Computed values

Calculations on hexagonal Co3Si (P63/mmc, hexagonal) with AM05 (remark: doubtful: the cells may be in different spin or electronic states, so their differences needn't come from the stated change) yield a density of states within about 0.4 eV of the Fermi level of 1.388 states/eV per atom. With LDA, we obtain for the rhombohedral Pb3SnO6 (11-20) surface (R-3, rhombohedral) (slab thickness = 8.9 Å) (remark: doubtful: the cells may differ in a second way, such as a distortion that only some of them made, so their differences needn't come from the stated change) an ionization energy of 5.81 eV. Calculations on tetragonal Sc2Zn2Sn (P4/mbm, tetragonal) with PET-MAD-S 1.6 (machine-learned potential) yield a volume of 19.6 Å³/atom. Calculations on the orthorhombic IrAl3 (001) surface (Cmcm, orthorhombic) (slab thickness = 16.9 Å) with r²SCAN yield a surface energy of 1.94 J/m2. With r²SCAN, we obtain for tetragonal Pt4Cu (I4/m, tetragonal) a lattice constant a of 6.137 Å, a lattice constant c of 3.885 Å, a density of 19.16 g/cm³, a mean distance to the nearest neighbour of 2.702 Å and a mean distance from Cu to its 12 nearest neighbours of 2.739 Å. Calculations on the neutral strontium vacancy in rhombohedral SrTa3O6 (R3m, rhombohedral) (50-atom cell, chemical potentials of the pure elements) with BLYP (remark: doubtful: it includes the strain energy of another functional's geometry) yield a defect formation energy of -3.48 eV. With HSE, we obtain for tetragonal HfCoSi (I4/mmm, tetragonal) (remark: doubtful: it includes the strain energy of another functional's geometry) an energy of formation of -0.65 eV/atom. Calculations on LaTi2B2 (Fmmm) with SOGGA11 yield a density of states within about 0.4 eV of the Fermi level of 0.763 states/eV per atom. Calculations on a neutral Hf vacancy (next to 2 C and 1 N) in Hf8C3N2 (C2/m) (26-atom cell, from the pure elements) with PET-OMAD-S (machine-learned potential) yield a defect formation energy of 3.64 eV. With vdW-DF-cx, we obtain for Pt substituting for Cu (9-fold site) in Sc3Cu4Sn2 (P31m) (1 in 12) (remark: doubtful: it includes the strain energy of another functional's geometry) a substitution energy of -1.28 eV. Calculations on delafossite copper gallium oxide (R-3m, rhombohedral) with GGA-PBEsol yield a volume of 10.9 Å³/atom. In experiments on it, the volume is 11.32 Å³/atom (diffraction). Calculations on substitutional chlorine on the oxygen site in cubic BaFeO3 (Pm-3m, cubic) (1-in-24 replacement) with PBEsol+DMFT yield a largest lasting moment of a d shell in the paramagnet of 4.333 μB and a largest instantaneous moment of a d shell of 4.410 μB. With r2SCAN+D3(BJ), we obtain for 1T-titanium ditelluride (P-3m1, trigonal) a volume of 27.0 Å³/atom. In experiments on it, the volume is 26.76 Å³/atom (diffraction). With r²SCAN, we obtain for CuAg3Cd2Si2Te8 (C2) a hole mass (harmonic mean over directions) of 0.206 m_e and an energy of mixing from Cu2CdSiTe4 and Ag2CdSiTe4 in the I-42m structure of 3.219 meV/atom. Calculations on substitutional iridium on the tin site in orthorhombic SrSnO3 (strontium stannate) (Imma, orthorhombic) (1-in-6 replacement) with r²SCAN yield a net spin moment of the cell of 1 μB and a largest spin moment on one atom of 0.664 μB. Calculations on the orthorhombic SrCaZnP2 (010) surface (Cmc21, orthorhombic) (slab thickness = 8.0 Å) with HSE03 yield an ionization energy of 2.66 eV.